Simulation summary

With r²SCAN+rVV10, we obtain for Mg$_2$GaSbO$_6$ (R3, no. 146) a density of 5.42 g/cm³ and a cohesive energy of 5.01 eV/atom. Calculations on LaIr$_2$Sn$_2$ (P4/nmm, no. 129) with DFT (PBE) yield a density of 11.32 g/cm³, an energy above competing phases of 16 meV/atom, a cohesive energy of 5.63 eV/atom and a states at Fermi level of 0.58 per eV per atom. With VASP (PBEsol), we obtain for ZnTe with As impurities at 10^15.8 cm⁻³, grown at 700 °C under conditions corresponding to 0.3 on a scale from anion-poor (0) to anion-rich (1) (remark: in holes, at the solubility limit) a log10 of the doping limit per cm³ of 20.08. Calculations on aragonite-type BaCO$_3$ with hybrid DFT (HSE06) yield a calculated least direct gap of 6.28 eV. With DFT (r2SCAN), we obtain for V$_6$Au$_2$Al$_2$C$_3$ (P$\bar{3}$m1, no. 164) a magnetic moment of 0.00 μB/atom. Calculations on three-coordinated oxygen next to tin and lanthanum in polar-phase HfO$_2$ with Δμ(O) set to −2 eV with hybrid DFT (HSE06) yield a depth of the first electron of 0.963 eV, an optical depth of the first electron of 2.25 eV, a correlation energy U of -0.509 eV and a binding energy of 0.000934 eV. Calculations on GdGaAl (P$\bar{6}$m2, no. 187) (face: (0 0 1)) with a learned potential, on slabs that it relaxed and DFT didn't yield a mean surface energy of the equilibrium shape, from slabs that a learned potential relaxed and DFT didn't of 1.34 J/m², a share of the equilibrium shape on its main form of face, from slabs that a learned potential relaxed and DFT didn't of 58 %, a flatness of the equilibrium shape, from slabs that a learned potential relaxed and DFT didn't of 1.05, an elongation of the equilibrium shape, from slabs that a learned potential relaxed and DFT didn't of 1, a sphericity of the equilibrium shape, from slabs that a learned potential relaxed and DFT didn't of 0.96 and a share of the equilibrium shape on {001}, from slabs that a learned potential relaxed and DFT didn't of 4 %. Calculations on a (010)-oriented surface of YNiAl$_2$ (Cmcm, no. 63) with DFT (r2SCAN) yield a barrier to splitting gaseous NH3 in r2SCAN of 0.00 eV, a barrier to splitting adsorbed NH3 in r2SCAN of 0.63 eV, a transition-state energy for splitting NH3 in r2SCAN of -0.41 eV, an adsorption energy of whole NH3 in r2SCAN of -1.05 eV and an energy of NH3's fragments side by side in r2SCAN of -2.23 eV. Calculations on Ni$_2$IrZn$_2$ (C2/m, no. 12) with DFT (r2SCAN) yield a density of 11.89 g/cm³, an energy above competing phases of 85 meV/atom, a cohesive energy of 3.97 eV/atom and a states at Fermi level of 0.63 per eV per atom. Calculations on MgV$_2$O$_6$ (C2/m, no. 12) with PBE0 yield a calculated least direct gap of 5.24 eV and a density of 3.10 g/cm³. Calculations on Al2O3: α-Al2O3 with 1 Hf, 2 O and 1 H added, and 1 Al removed, in charge state +2, structure 8c8552 with our DFT code (PBEsol) yield an energy from the start of 0.10 eV. Calculations on AcBO$_3$ (Pm$\bar{3}$m, no. 221) with DFT (r2SCAN) yield a volume of 10.2 Å³/atom. Calculations on Ti$_3$Ir$_9$Pt$_6$H$_2$ (C222, no. 21) (treated as non-magnetic) with DFT (r2SCAN) yield a formation energy of -0.43 eV/atom. With VASP (PBEsol), we obtain for hexagonal 4H-SiC with Al at a doping level of 10^20.2 cm⁻³ (growth conditions: 2200 °C, anion share 1) (remark: in holes, at the solubility limit) a log10 of the doping limit per cm³ of 20.70. Calculations on a (0001)-oriented surface of Cs$_4$Au$_7$Sn$_2$ (R$\bar{3}$m, no. 166) with DFT (PBE) yield a surface energy of 0.19 J/m2. With hybrid DFT (HSE06), we obtain for otavite (CdCO3) (R-3c) a calculated band gap of 4.75 eV. With DFT (r2SCAN), we obtain for PbSi$_2$O$_6$ (P$\bar{3}$1m, no. 162) a density of 6.83 g/cm³, an energy above competing phases of 66 meV/atom and a cohesive energy of 5.51 eV/atom. With r²SCAN+U, we obtain for monoclinic NaMnO$_2$ a volume of 10.8 Å³/atom. As measured, it has a volume of 10.70 Å³/atom (diffraction). With r²SCAN+rVV10, we obtain for the (103) surface of SrPd2Ge2 (I4/mmm) a work function of 3.71 eV. Calculations on a (102)-oriented surface of SrAgSF (P4/nmm, no. 129) with DFT (r2SCAN) yield a surface energy of 0.56 J/m2. Calculations on GeH2(OEt)2, 200 °C with our DFT code (PBE-D3) yield a reaction energy on oxide of -0.11 eV, a log10 of the selectivity for oxide of 1.05, a log10 of the exposure that coats the hole, in Pa·s of 5.61 and a log10 of the slower surface's coated share of -0.62. Calculations on Y$_2$MgGa$_2$ (P4/mbm, no. 127) with DFT (r2SCAN) yield a magnetic moment of 0.00 μB/atom. Calculations on CeTa3 (Pm-3m) with DFT (PBE) yield a density of 13.60 g/cm³, an energy above competing phases of 569 meV/atom, a cohesive energy of 6.63 eV/atom and a states at Fermi level of 1.69 per eV per atom. With VASP (PBEsol with hybrid band edges), we obtain for GaAs with Mg impurities at 10^16.62 cm⁻³, grown at 600 °C under conditions corresponding to 0.25 on a scale from anion-poor (0) to anion-rich (1) (remark: an upper limit) a log10 of the compensating charge per cm³ of 12. With hybrid DFT (HSE06), we obtain for TlCu27I28 (P3) a calculated band gap of 2.80 eV. With VASP (PBEsol with hybrid band edges), we obtain for 350 °C-annealed GaSb with an AlSb content of 40% and germanium doping of 10^19.33 cm⁻³ (growth conditions: 700 °C, anion share 0, 10^−3 bar hydrogen) a log10 of the holes per cm³ of 19.32, an acceptor level of 0.0187 eV, a log10 of the compensating charge per cm³ of 17.31 and a supersaturation of -0.307 eV. Calculations on Th$_2$Cu$_2$In (P4/mbm, no. 127) with DFT (r2SCAN) yield a density of 10.33 g/cm³, an energy above competing phases of -13 meV/atom, a cohesive energy of 4.72 eV/atom and a states at Fermi level of 0.76 per eV per atom. Calculations on KZr$_4$Se$_5$ (P6$_3$/mmc, no. 194) with DFT (r2SCAN) yield a formation energy of -1.53 eV/atom. With drift-diffusion with the PBEsol/HSE06 barrier, we obtain for TiC-gated stack of 2.1-nm-thick HfO$_2$ on 0.5-nm-thick SiO$_2$ whose oxygen plane lacks 3 of its atoms, whose contact plane lacks 4 and whose second plane hosts 3 N and 1 O a threshold voltage of -0.191 V and a channel charge of 16.4 10¹²/cm². Calculations on Be-doped (10^17.9 cm⁻³) GaAs alloyed with 40% GaP and grown at 1000 °C with an anion share of 0.5 with our DFT code (r²SCAN) yield a log10 of the holes per cm³ of 17.83, an acceptor level of 0.0278 eV and a supersaturation of -1.25 eV. Calculations on the NV⁻ defect in diamond containing 2.4% carbon-13 and strained by (−1, −1, 0)% with our DFT code (PBE, 216 sites) and PyCCE yield a nuclear memories per centre of 0.835 and a Ramsey time T2* of 0.601 µs. With r²SCAN+rVV10, we obtain for the (10-13) surface of YBeGe (P63/mmc) a surface energy of 1.81 J/m2.